Calculated properties

Task: estimate the MACE-MPA-0 (machine-learned potential) result for δ-tungsten mononitride (P-6m2) (uniaxial strain ε = +1.5% along [11-20]).
Answer: mean atomic volume 9.9 A^3/atom
Experiment gives unstrained WN (P-6m2) a volume of 10.23 Å³/atom (diffraction).

Task: estimate the DFT-PBE result for ordered NiGe0.5Si0.5 (P21) (ε_biax = +0.5% in the (001) plane).
Answer: density of states within about 0.2 eV of the Fermi energy 0.360 states/eV per atom

Task: estimate the DFT-PBE result for GeTi (F-43m) (using the SnGe cell parameters).
Answer: calculated minimum direct band gap 0.422 eV

Q: What does HSE06@PBE give for AgInSTe (I212121)?
A: The calculated minimum direct band gap is 0.991 eV.

Task: estimate the DFT-r2SCAN result for a 2D form of GeSb2Se4.
Answer: calculated E_gap 0.21 eV

Task: estimate the DFT-r2SCAN result for PtPd3Ge2Si2 (Pm).
Answer: a-axis lattice constant 5.674 Å, b 3.569 Å, lattice constant c 6.151 Å, ρ 9.540 g/cm^3, avg. NN distance rNN 2.450 Å and lattice parameter β (conventional cell) 90.19 deg

Q: What does DFT-PBE give for willemite-II trisilicon tetranitride (+2.25% [001]/[110] shear strain)?
A: The lowest zone-center optical phonon frequency (negative if imaginary) is 275.5 cm⁻¹, the mean clamped-ion dielectric constant is 4.697 and the directionally averaged long-wavelength refractive index is 2.167.
When unstrained Si3N4 (amorphous) is measured, the refractive index is 2 (at 1060 nm, 298 K). When unstrained Si3N4 (phase not stated) is measured, the electronic permittivity is 4.

Task: estimate the DFT-PBEsol result for Cs2O3Pb (Cmcm).
Answer: mean atomic volume 22.1 A^3/atom

Task: estimate the revPBE result for C15 HfMo2 (uniaxial strain ε = -0.5% along [110]).
Answer: density of states within about 0.2 eV of the Fermi energy 0.526 states/eV per atom

Q: What does DFT-PBEsol give for Cd2AsI (R-3m) (+2% biaxial strain in the (10-10) plane, other dimensions held)?
A: The calculated E_gap is 0.00 eV.

Task: estimate the PET-MAD-S 1.6 (machine-learned potential) result for CNNb2 (Imm2) (ε_biax = +3% in the (010) plane).
Answer: mean atomic volume 11.8 A^3/atom

Q: What does PET-OMAD-S (machine-learned potential) give for HgN2Ti2 (P4mm) (5 GPa)?
A: The mean atomic volume is 15.1 A^3/atom.

Task: estimate the PET-MAD-S 1.6 (machine-learned potential) result for K6SiTe (Pmmm) (remark: without LO-TO splitting).
Answer: top zone-centre optical mode 158 cm⁻¹

Q: What does DFT-r2SCAN give for GeNbSi2Ti2 (P2/m) (ε_biax = +3% in the (001) plane)?
A: The largest Si–ligand distance in the first coordination shell is 3.146 Å and the strain along the (001) plane normal is -2.654 %.

Task: estimate the PBE+D3(BJ) result for a 2D form of Bi2OSe2 (using the Bi2OS2 cell parameters).
Answer: electron affinity 3.99 eV

Task: estimate the DFT-PBEsol result for ordered KCl0.5Br0.5 (C2/m).
Answer: lowest zone-center optical phonon frequency (negative if imaginary) 59.94 cm⁻¹, mean clamped-ion dielectric constant 2.506 and directionally averaged long-wavelength refractive index 1.583

Q: What does HSE06@PBE give for ordered Ge1.5Si1.5N4 (P-6) (uniaxial strain ε = -1% along [11-20])?
A: The calculated E_gap is 4.81 eV.

Q: What does r2SCAN+rVV10 give for InGaBi2 (P3m1)?
A: The density of states within about 0.2 eV of the Fermi energy is 0.069 states/eV per atom.

Task: estimate the PET-MAD-S 1.6 (machine-learned potential) result for AgAu4Pd (P-6m2) (at 9 GPa).
Answer: mean atomic volume 16.5 A^3/atom

Task: estimate the DFT-PBEsol result for a 2D form of ordered HfS1.5Se0.5.
Answer: E_vac − E_VBM 5.93 eV

Task: estimate the DFT-PBE result for a 2D form of AsScSe2Te (using the ScSbSe2Te cell parameters) (remark: doubtful).
Answer: E_vac − E_VBM 5.00 eV

Q: What does SevenNet-0 (machine-learned potential) give for CdMnSe2 (I41/amd)?
A: The formation energy is -0.43 eV per atom.

Task: estimate the BLYP result for ferrous selenate (Cmcm) (remark: not the ground state).
Answer: calculated E_gap 0.00 eV

Task: estimate the rev-vdW-DF2 result for ordered Sc2Se0.5Te2.5 (R-3m) (remark: doubtful: the gap is so narrow that the bands may be crossed or inverted).
Answer: calculated minimum direct band gap 0.780 eV